Simulation summary

| crystal | symmetry | case | method | remark | result | experiment |
|---|---|---|---|---|---|---|
| trigonal PtSeTe | P3m1, #156 | - | PBE+D3(BJ) | - | compression modulus 75 GPa | - |
| trigonal ordered CuIn0.5Ga0.5O2 | P-3m1, #164 | shear strain of +3.38% between the [1-100] and [0001] directions | LDA | without LO-TO splitting | maximum zone-center phonon frequency (no LO-TO splitting) 754 1/cm | - |
| orthorhombic ordered PbZr0.5Ti0.5O3 | Pmm2, #25 | (001) in-plane biaxial strain of -1% | LDA | - | calculated Eg (direct) 2.234 eV | - |
| trigonal NaCs2Cl3 | P-3m1, #164 | - | PBEsol | - | a-axis length 4.513 Å; unit-cell parameter c 11.51 Å; theoretical density 3.231 g/cm³; average nearest-neighbor distance 3.179 Å | - |
| orthorhombic SbBN2 | Pmmn, #59 | at a pressure of 4.5 GPa | rev-vdW-DF2 | - | N(E) within ~0.2 eV of EF 0.283 states/eV per atom | - |
| gamma-Li3AsO4 | - | (001) in-plane biaxial strain of -0.75% | PBE | - | V/N 11.0 Å^3/atom | - |
| Ga3AlN4 | Pm | +2.4% uniaxial strain along [010] | PBEsol | - | directionally averaged hole effective mass (harmonic mean) 0.562 m_e; E_strained − E_unstrained 5.603 meV per atom; uniaxial stress σ (positive in tension) 6.790 GPa | - |
| BaB6 | Pm-3m | -1.5% biaxial strain in the (111) plane | PET-OMat-S (machine-learned potential) | - | E_strained − E_unstrained 5.029 meV per atom; direction-averaged in-plane stress σip (positive for tension) -4.924 GPa | - |
| monoclinic VTa3O10 | Pm, #6 | (100) in-plane biaxial strain of -1.5% | PBEsol | - | maximum distance from Ta to its first-shell neighbors 2.195 Å; relative change in the (100) interplanar spacing 1.112 % | - |
| rhombohedral SnCs2Br3I3 | R3m, #160 | (11-20) in-plane biaxial strain of +2% | PBEsol | - | V/N 40.8 Å^3/atom | - |
| open-framework Si (Si24) | Cmcm, #63 | - | PBE | - | V/N 22.0 Å^3/atom | Si (Fd-3m): volume = 20.02 Å³/atom (298 K, diffraction) |
| CoPd3Ni2 | Amm2 | - | WC | - | total magnetic moment per atom 0.73 μ_B/atom | - |